DFT results

Q: What does DFT (r2SCAN) give for alpha-titanium?
A: The volume is 17.3 Å³/atom.
As measured, Ti (P63/mmc) has a volume of 17.66 Å³/atom (diffraction).

Q: What does DFT (r2SCAN) give for FePdNi2 (space group P4/mmm)?
A: The volume is 12.1 Å³/atom.